First-principles data

| Compound | Symmetry | Case | Theory | Remark | Result | experiment |
|---|---|---|---|---|---|---|
| rhombohedral InCdHg$_{4}$Sr$_{2}$ | No. 166 | uniaxially strained by -0.8% along [1-100] | vdW-DF-cx | - | density of states within about 0.2 eV of the Fermi level 0.388 states/eV per atom; energy relative to the unstrained cell 0.170 meV/atom; uniaxial stress, positive in tension -0.372 GPa | - |
| zinc-blende ZnS | No. 216 | - | DFT-PBEsol | - | energy relative to the P3m1 structure -0.87 meV/atom | - |
| tetragonal ZrSi$_{4}$GeN$_{8}$ | No. 82 | (001)-plane biaxial strain: -0.8% | MACE-MPA-0 (machine-learned potential) | - | volume 11.0 Å³ per atom | - |
| C | - | freestanding sheet, under an in-plane biaxial strain of +1.5% | rSCAN | - | energy relative to the unstrained cell 13.74 meV/atom; mean in-plane stress, positive in tension 6.127 N/m | - |
| rhombohedral ordered Mg$_{0.6}$Zn$_{0.4}$O | No. 166 | uniaxially strained by -3% along [0001] | DFT-PBEsol | - | volume 9.3 Å³ per atom | - |
| Nb5C2N3 | R-3m | at 8 GPa | DFT-PBEsol | - | lattice constant a 3.089 Å; lattice constant c 38.03 Å; density 8.411 g/cm³; mean distance to the nearest neighbour 2.172 Å | - |
| Hf2Zr2C3N | R-3m | +1.2% biaxial strain in the (0001) plane | DFT-PBEsol | - | volume 12.5 Å³ per atom | - |
| orthorhombic Nb$_{2}$HfO$_{6}$ | No. 21 | - | revPBE | - | lowest optical phonon at the zone centre (negative if imaginary) 38.70 cm⁻¹ | - |
| Cu2MnInF7 | Imma | - | PBE+U | - | formation energy -2.18 eV per atom | - |
| zinc-blende BP | F-43m | -1.5% biaxial strain in the (111) plane | DFT-PBEsol | without LO-TO splitting | highest zone-center phonon 838 cm⁻¹ | unstrained BP (zinc blende, F-43m): highest zone-centre phonon 794 cm⁻¹ (300 K, Raman scattering) |
| orthorhombic NbVO$_{4}$ | No. 65 | - | CHGNet 0.3.0 (machine-learned potential) | - | volume 11.6 Å³ per atom | - |
| rhombohedral BiTlSe$_{2}$ | No. 166 | - | DFT-r2SCAN | - | volume 30.1 Å³ per atom | - |